Computed values

crystal & symmetry & case & method & remark & average volume per atom [Å³ per atom] & measured \\
\hline
hafnium zirconium oxide HfZr₃O₈ & I-42m & 3 GPa & DFT-r2SCAN & - & 11.1 & - \\
Ge₂Sb₂S₂Te₃ & Cm & 2 GPa & DFT-PBE & - & 27.9 & - \\
ScAu₂ intermetallic & P6/mmm & 3 GPa & LDA+U & - & 17.5 & - \\
LiMg2Sn & Cm & - & PET-MAD-S 1.6 (machine-learned potential) & doubtful: it relaxed to a cell whose proportions differ from the given one's by over 8% & 21.8 & - \\
KBiHf2O6 & P4/mmm & - & DFT-PBEsol & - & 13.8 & - \\
Ga₃P₂As & P3m1 & - & DFT (LDA) & - & 20.8 & - \\
L12 Pt₃Ag & Pm-3m & biaxially strained by +1.5% in the (110) plane & DFT (LDA) & - & 15.3 & unstrained Pt3Ag (Pm-3m): volume 14.83 Å³/atom (diffraction) \\
Pt₃PdZn₄ intermetallic & Pmm2 & biaxially strained by +0.75% in the (001) plane & DFT-PBEsol & - & 14.2 & - \\
ZrTaCu₂ intermetallic & P4mm & 4 GPa & DFT-PBE & - & 15.8 & - \\
zinc-blende indium(III) phosphide & F-43m & biaxially strained by -0.5% in the (001) plane & MACE-MPA-0 (machine-learned potential) & - & 26.6 & unstrained InP (F-43m): volume 25.03 Å³/atom (diffraction) \\
LiCa₂Mg intermetallic & Fm-3m & biaxially strained by -1.5% in the (001) plane & PET-OMAD-S (machine-learned potential) & - & 30.0 & - \\
indium gallium aluminum nitride In₂GaAl₅N₈ & P3m1 & - & DFT-PBE & - & 12.1 & - \\
CaZnAsBr & R3m & - & DFT-PBEsol & - & 33.1 & - \\
strontium manganese bismuth oxide SrMn₂BiO₆ & I4mm & magnetic moments reversed on every other (101) plane & DFT (LDA) & - & 10.8 & - \\
2H-niobium(IV) telluride & P6₃/mmc & - & rev-vdW-DF2 & - & 26.9 & NbTe2 (C2/m): volume 26.20 Å³/atom (diffraction) \\
W₂CO & P-6m2 & 15 GPa & DFT-PBEsol & - & 10.2 & - \\